Benchmark for U2Co3Ge (P63/mmc)

Lattice constant c
- experiment: 7.687 Å (polycrystal, powder X-ray diffraction)
- calculated, PBEsol: 7.515 Å

Lattice constant a
- experiment: 5.203 Å (polycrystal, powder X-ray diffraction)
- calculated, PBEsol: 5.085 Å